Simulation summary

Calculations on cubic Cs1 I6 Rb1 Sn1 (F-43m) with HSE03 yield a calculated E$_{gap}$ of 0.49 eV.

With r²SCAN, we obtain for monoclinic ordered PbGe$_{0.5}$Si$_{2.5}$ (Cm) (-3% strain along the [010] axis, no transverse cell relaxation) a DOS near E$_{F}$ (about ±0.2 eV) of 0.069 states/eV per atom, a strain energy of 9.717 meV atom⁻¹ and a uniaxial normal stress (compression negative) of -4.186 GPa.

Calculations on orthorhombic Gd1 O2 Tl1 (Pnma) with PBE+U yield a total magnetic moment per atom of 0.00 μB/atom.

With PBE, we obtain for KCuBrI (R3m) (at 1.5 GPa) a lattice parameter a of 4.342 Å, a lattice parameter c of 21.65 Å, a mass density of 4.362 g/cm^3, a mean distance to the closest neighbouring atom of 2.877 Å and a mean bond length between the Cu site and its 6 nearest neighbours of 2.930 Å.

As measured, TiSi2 (Fddd) has a volume of 14.14 Å³/atom (diffraction). With PET-OMat-S (machine-learned potential), we obtain for C49-titanium disilicide an atomic volume of 14.4 Å^3/atom.

With PBE, we obtain for cubic ordered Hf$_{0.75}$Ti$_{0.25}$O$_{2}$ (P-43m) a mass density of 9.067 g/cm^3, a mean distance to the closest neighbouring atom of 2.004 Å, a lattice parameter a of 5.069 Å and a mean bond length between the Ti site and its 4 nearest neighbours of 1.871 Å.

With PBEsol, we obtain for monoclinic Hf1 Ru4 Si4 Sr1 (C2/m) (biaxial ε$_{∥}$ = -1.6%, (010) plane) a lattice parameter a of 10.14 Å, a lattice parameter b of 4.188 Å, a lattice parameter c of 8.160 Å, a mass density of 8.193 g/cm^3, a mean distance to the closest neighbouring atom of 2.454 Å and a min. Hf–1NN distance of 3.023 Å.

With LDA, we obtain for BaPbPI (Pmm2) (at 1 GPa) an atomic volume of 42.5 Å^3/atom.

With PBEsol, we obtain for orthorhombic Br5 I1 Rb2 Sn1 Sr1 (Pmmm) a harmonic average of the effective mass of holes over crystal directions of 0.174 m_e.

Calculations on hexagonal ordered Sn$_{0.5}$Ge$_{0.5}$ (P6$_{3}$/mmc) with WC (remark: doubtful) yield a DOS near E$_{F}$ (about ±0.2 eV) of 0.496 states/eV per atom.

Experiment gives AlF3 (R-3c) a = 4.93 Å and a density of 3.1 g/cm³ (trigonal). With PBE, we obtain for rhombohedral aluminium trifluoride a lattice parameter a of 5.053 Å, a lattice parameter c of 12.61 Å, a mass density of 3.000 g/cm^3 and a mean distance to the closest neighbouring atom of 1.822 Å.

With r²SCAN, we obtain for triclinic Ge3 Li1 Mn2 O9 (P-1) a maximum local spin moment of 4.540 μ_B.

With PBE, we obtain for monoclinic Li2 Nb1 O6 Ta1 (C2) (uniaxial strain ε = +0.5% along [010]) a longest center-to-vertex distance in the Li coordination polyhedron of 2.079 Å and an average strain perpendicular to the loading direction of -0.034 %.

Calculations on Li6CdO4 (P42/nmc) with PBE yield a mass density of 3.255 g/cm^3, a mean distance to the closest neighbouring atom of 1.963 Å, a lattice parameter a of 6.824 Å, a lattice parameter c of 4.777 Å and a mean bond length between the Cd site and its 4 nearest neighbours of 2.210 Å.

With rev-vdW-DF2, we obtain for orthorhombic As4 Hf1 Ir3 Rh3 (Amm2) (biaxial ε$_{∥}$ = +1%, (100) plane) a DOS near E$_{F}$ (about ±0.4 eV) of 0.511 states/eV per atom, a strain energy of 1.526 meV atom⁻¹ and a ⟨σ$_{∥}$⟩ (tension positive) of 1.494 GPa.

Calculations on α-lithium aluminium oxide (R-3m) (uniaxial strain ε = -1.5% along [0001]) with PBE yield a calculated E$_{gap}$ of 6.21 eV.

With PBEsol, we obtain for chalcopyrite CuGaSe2 (I-42d) a lowest q = 0 optical phonon frequency ν$_{opt}$ (minus sign if imaginary) of 63.23 cm^-1.

With LDA+SOC, we obtain for monoclinic ordered GeS$_{0.125}$Se$_{0.875}$ (Pm) (biaxial ε$_{∥}$ = -3%, (001) plane) (remark: doubtful: the gap is so narrow that the bands may be crossed or inverted) a calculated E$_{gap}$ of 0.05 eV.

In experiments on Mg0.25Zn0.75O (alloy, wurtzite, P63mc), the band gap is 3.8 eV (film, 300 K, optical absorption). Calculations on MgZn3O4 (P-43m) (+3% uniaxial strain along [001], other dimensions held) with PBE+D4 yield a calculated E$_{gap}$ of 1.15 eV.

Calculations on rhombohedral lithium bismuthate (R-3c) (pressurized to 7.5 GPa) with revTPSS yield an atomic volume of 11.5 Å^3/atom.

With r²SCAN+SOC, we obtain for tetragonal Sb1 Te1 Th1 (P4/nmm) an enthalpy of formation of -1.21 eV atom⁻¹.

With PBEsol, we obtain for tetragonal Au2 Na2 Se1 Te1 (P4mm) (pressurized to 0.5 GPa) an atomic volume of 22.5 Å^3/atom.

With MACE-MPA-0 (machine-learned potential), we obtain for monoclinic ordered Sn$_{0.4}$Si$_{0.6}$O$_{2}$ (C2) a lowest q = 0 optical phonon frequency ν$_{opt}$ (minus sign if imaginary) of -34.85 cm^-1.

With MACE-MPA-0 (machine-learned potential), we obtain for Mg2Mn3AlSe8 (R-3m) (+2% biaxial strain in the (11-20) plane) an atomic volume of 23.6 Å^3/atom.

In the lab, unstrained ZrN (fcc, Fm-3m) shows a density of 7.32 g/cm³. Calculations on ZrN (P63/mmc) (+0.5% uniaxial strain along [0001]) with PBEsol yield a lattice parameter a of 3.160 Å, a lattice parameter c of 5.464 Å, a mass density of 7.396 g/cm^3, a mean distance to the closest neighbouring atom of 2.279 Å, a min. N–1NN distance of 2.279 Å and a longest center-to-vertex distance in the N coordination polyhedron of 2.279 Å.

With PET-OMAD-S (machine-learned potential), we obtain for tetragonal Cd2 Se3 Sn1 (I4/mmm) ((100) biaxial strain, ε$_{∥}$ = +2.4%, ε$_{⊥}$ = 0) a strain energy of 11.39 meV atom⁻¹ and a ⟨σ$_{∥}$⟩ (tension positive) of 2.998 GPa.

With PBE, we obtain for hexagonal rubidium nickel trichloride (P6$_{3}$/mmc) (biaxial ε$_{∥}$ = -0.75%, (0001) plane) (remark: doubtful) a conduction-band effective mass of 3.37 m_e.

With PBEsol, we obtain for orthorhombic ordered Cd$_{0.5}$Zn$_{0.5}$O (Cmmm) (at the lattice parameters of MgZnO$_{2}$) a calculated E$_{gap}$ of 0.00 eV.

Calculations on 4H-carborundum with PET-OMAD-S+D3(BJ) (machine-learned potential) yield a lowest q = 0 optical phonon frequency ν$_{opt}$ (minus sign if imaginary) of 186.1 cm^-1.

Calculations on hexagonal ordered W$_{0.5}$Mo$_{0.5}$S$_{2}$ (P-6m2) (biaxial ε$_{∥}$ = +0.5%, (0001) plane) with LDA (remark: doubtful: it includes the strain energy of another functional's geometry) yield a strain energy of 3.441 meV atom⁻¹.

Calculations on monoclinic Ni1 O8 Sn1 V2 (C2/m) with PBE (remark: doubtful) yield a harmonic average of the effective mass of holes over crystal directions of 7.672 m_e.

Calculations on TiReS4 (P-6m2) with rev-vdW-DF2 yield a mass density of 5.487 g/cm^3, a mean distance to the closest neighbouring atom of 2.415 Å, a lattice parameter a of 3.284 Å, a lattice parameter c of 11.74 Å and a mean bond length between the S site and its 3 nearest neighbours of 2.415 Å.